Computed values

PBE run on Li3Ga in Fm-3m, cubic finished: cell length a = 6.381 angstrom, theoretical density = 2.315 g/cc, average nearest-neighbor distance = 2.763 angstrom
rev-vdW-DF2 run on WMoTe4 in P-6m2, hexagonal, -0.5% biaxial strain in the (0001) plane finished: strain energy Es = 0.615 meV per atom, mean biaxial stress (tension positive) = -0.747 GPa
revPBE run on Bi2Te3, two-dimensional (2D) nanosheet finished: calculated smallest direct gap = 1.288 eV
rigid-ion Morse (force field) run on MgZn2O3 in Cm, monoclinic, -2% biaxial strain in the (001) plane finished: strain energy Es = 5.342 meV per atom, mean biaxial stress (tension positive) = -3.777 GPa
PBE run on HfZr3O8 in P-4m2, tetragonal, +3.6% uniaxial strain along [001] finished: electron effective mass = 0.99 m0
r2SCAN+D3(BJ) run on Hf2ZrTiO8 in I-4, tetragonal, +1.2% biaxial strain in the (100) plane finished: volume per atom = 11.0 Å3/atom
PBE run on Ga3PAs2 in I-4m2, tetragonal finished: formation energy = -0.36 eV atom⁻¹
PBEsol run on SnCd3Zn4O8 in Cm, monoclinic finished: electron effective mass = 0.75 m0
PBE run on Hf2TiS6, two-dimensional (2D) nanosheet, -0.75% biaxial strain in its plane finished: ionisation energy = 6.36 eV
HSE06@PBE run on LaNbO4 in P2/c, on the lattice of YNbO4 finished: calculated smallest direct gap = 5.791 eV; vs experiment: unstrained LaNbO4 (monoclinic fergusonite, C2/c): band gap 4.35 eV (powder, UV-vis diffuse reflectance)
r2SCAN run on TiNbN2 in P4/mmm, tetragonal, +1.6% biaxial strain in the (110) plane finished: volume per atom = 10.4 Å3/atom
RPBE run on FeSi-type RuSi in P213, +1.5% biaxial strain in the (110) plane finished: strain energy Es = 7.031 meV per atom, mean biaxial stress (tension positive) = 5.498 GPa
PBEsol run on LiAg6Cd in P4/mmm finished: formation energy = -0.09 eV atom⁻¹
PBE run on Hf3SnSe2S6, two-dimensional (2D) nanosheet finished: work function φ = 6.28 eV
PET-OMAD-S (machine-learned potential) run on AlInGa2Sb4 in Pm, monoclinic finished: volume per atom = 30.1 Å3/atom
MACE-MPA-0 (machine-learned potential) run on PtFe2 in C2/m, monoclinic finished: formation energy = -0.08 eV atom⁻¹